Calculated properties

| Formula | Symmetry | Case | measured | Theory | Remark | Result |
|---|---|---|---|---|---|---|
| ordered In0.25Ga0.75Te0.75S0.25 | P3m1 | +1% biaxial strain in the (0001) plane | - | r2SCAN+D3(BJ) | - | lattice constant a 4.067 Å; lattice constant c 16.68 Å; density 5.134 g/cm³; mean distance to the nearest neighbour 2.575 Å; shortest distance from S to its first shell of neighbours 2.570 Å; longest distance from S to its first shell of neighbours 2.570 Å |
| AgCu3Pt | Cm | - | - | r2SCAN meta-GGA | - | volume 13.6 Å³ per atom |
| AgKSSeZn | P-1 | on the lattice of KAgCdSeS | - | DFT (PBEsol) | without LO-TO splitting | top optical phonon 348 cm⁻¹ |
| MgTe | F-43m | +1.6% biaxial strain in the (001) plane, other dimensions held | unstrained MgTe (F-43m): band gap 3.67 eV (2 K) | DSH | - | computed smallest direct gap 3.551 eV |
| B2FeMn | Amm2 | +3% biaxial strain in the (001) plane | - | DFT (PBEsol) | - | density of states within about 0.2 eV of the Fermi level 0.536 states/eV per atom; mean Fermi velocity 2.906 10⁵ m/s; spin polarisation near the Fermi level -41.74 %; largest spin moment on one atom 1.657 μB; energy relative to the unstrained cell 23.45 meV/atom; mean in-plane stress, positive in tension 15.35 GPa |
| Ga4SnO8 | C2/m | - | - | DFT (PBEsol) | - | bulk modulus 154 GPa |
| LiOTl | R-3m | - | - | r2SCAN+D3(BJ) | - | mean electron mass 0.76 electron masses |
| MgSc2Ir | Fm-3m | - | - | optB88-vdW | - | density of states within about 0.2 eV of the Fermi level 0.758 states/eV per atom; mean Fermi velocity 3.256 10⁵ m/s |
| Cu2In2Sn | P-3m1 | - | - | rSCAN | doubtful: it includes the strain energy of another functional's geometry | energy of formation 0.09 eV per atom |
| CCuNS | P6_3mc | +5.4% shear strain between [0001] and [1-100] | CCuNS (rhombohedral beta-CCuNS, R3m): smallest direct gap 3.84 eV (film, UV-vis absorption) | DFT-LDA | - | computed smallest direct gap 2.306 eV |
| NaRhSSe | R3m | - | - | PET-MAD-S 1.6 (machine-learned potential) | - | elastic constant C44 12.94 GPa; Poisson's ratio (Hill average) 0.330; longitudinal speed of sound in a polycrystal 4.384 km/s; transverse speed of sound in a polycrystal 2.208 km/s; elastic Debye temperature 274.8 K |
| Al2LiO6Ta | Pnnm | - | - | MACE-MPA-0 (machine-learned potential) | - | shear modulus (Hill average) 97.42 GPa; Young's modulus (Hill average) 244.6 GPa; Poisson's ratio (Hill average) 0.255; longitudinal speed of sound in a polycrystal 7.331 km/s; transverse speed of sound in a polycrystal 4.202 km/s; elastic Debye temperature 641.5 K |
| ordered In0.25Ga0.75P0.5Sb0.5 | P-4m2 | - | - | DFT-LDA | doubtful: the gap is so narrow that the bands may be crossed or inverted | computed band gap 0.08 eV |
| ordered InAs0.8Sb0.2 | R3m | +1.5% uniaxial strain along [11-20] | - | r2SCAN meta-GGA | - | lowest optical phonon at the zone centre (negative if imaginary) 28.53 cm⁻¹ |
| Br2Cl4Cs2Hf | I4/mmm | - | - | PET-OMAD-S (machine-learned potential) | - | bulk modulus 11 GPa |
| Ag2MgSe4Si | I-4 | on the lattice of MgAg2SiS4 | - | HSE06 hybrid DFT | - | computed band gap 2.70 eV |
| ordered In0.5Ga0.5As0.75Sb0.25 | P3m1 | at 1 GPa | - | DFT (PBEsol) | - | computed band gap 0.00 eV |
| HfS3Se5V3 | P3m1 | on the lattice of HfSn3S3Se5 | - | HSE06+D3(BJ) | - | computed band gap 0.00 eV |
| Hf2V2W3 | R-3m | - | - | HSE06 hybrid DFT | - | computed band gap 0.00 eV |
| LiZn2GaO4 | I-42m | on the lattice of LiZn2AlO4 | - | DFT-LDA | - | computed smallest direct gap 1.998 eV |
| MgLa2SiO6 | I4/m | - | - | DD-r2SCANH | - | computed smallest direct gap 5.891 eV |
| TiZnRhGa | I-4m2 | - | - | SOGGA | doubtful: the gap is so narrow that the bands may be crossed or inverted | computed band gap 0.04 eV |
| CdN2Si | I-42d | -2.25% biaxial strain in the (001) plane | - | vdW-DF2 | - | volume 12.4 Å³ per atom |
| ordered In0.4Al0.6N | R-3m | +2% uniaxial strain along [11-20], other dimensions held | - | HSE06 hybrid DFT | - | computed band gap 3.33 eV |